DFT results

| compound | space group | case | expt. | functional | remark | result |
|---|---|---|---|---|---|---|
| Cu2O | Pn-3m | neutral Li interstitial, 24-atom cell, O-rich | - | PBEsol | - | defect formation energy 0.05 eV |
| cubic Heusler Mn3Ge | No. 225 | - | - | PBEsol | doubtful | lattice constant a 5.672 Å; density 8.644 g/cm³; mean distance to the nearest neighbour 2.456 Å; mean distance from Ge to its 8 nearest neighbours 2.456 Å |
| TaW2MoSi8 | P2/m | neutral Si vacancy (next to 1 Mo, 5 Si, 2 Ta and 2 W), 24-atom cell, from the pure elements | - | MACE-MPA-0 (machine-learned potential) | - | defect formation energy 2.01 eV |
| C54-TiSi2 | - | - | volume = 14.14 Å³/atom (diffraction) | LDA | - | volume 13.5 Å³/atom |
| Ni3Ti-type Pd3Ti | - | (0001) slab, slab thickness = 11.3 Å | - | PET-OMat-S (machine-learned potential) | - | surface energy 1.46 J/m2 |
| Sn3Si4 | No. 8 | neutral O in an interstitial position (O_i), 42-site supercell | - | PBEsol | - | density of states within about 0.4 eV of the Fermi level 0.169 states/eV per atom |
| Al2NiRu | - | thin (110)-oriented layer, thickness ≈ 10 Å | - | r2SCAN | - | work function 4.86 eV |
| YLaO3 | No. 11 | (010) slab, slab thickness = 5.7 Å | - | PBE | - | mean distance to the nearest neighbour 2.202 Å; distance between the film's outermost nuclei 4.208 Å; shortest distance between two atoms 2.142 Å |
| Zr2HfS6 | - | two-dimensional structure | - | PBE | - | mean distance to the nearest neighbour 2.559 Å; height between the outermost atoms 2.899 Å; lattice constant a 6.362 Å; mean distance from Zr to its 6 nearest neighbours 2.576 Å |
| PtK2Si2 | No. 164 | (11-20) slab, slab thickness = 5.7 Å | - | r2SCAN | - | ionization energy 2.99 eV |
| SnCa3Te4 | No. 221 | - | - | LDA | - | elastic Debye temperature 241.0 K |
| Ge3Si3N8 | P31c | - | - | PET-OMat-S (machine-learned potential) | - | elastic constant C44 107.5 GPa |
| Ge3Si | No. 160 | - | - | PBEsol | - | energy of formation 0.02 eV/atom |
| Zn2PdPt | No. 63 | (010) slab, slab thickness = 8.1 Å | - | PBEsol | - | mean distance to the nearest neighbour 2.597 Å; distance between the film's outermost nuclei 6.193 Å; shortest distance between two atoms 2.570 Å |
| CdS | - | thin (110)-oriented layer, thickness ≈ 15 Å | - | PBE | - | computed smallest direct gap 1.414 eV |
| Hf2N2O | I4/mmm | neutral Hf vacancy, 25-atom cell | - | r2SCAN | - | computed widest gap near the Fermi level 2.072 eV; computed gap between filled and empty levels 0.000 eV |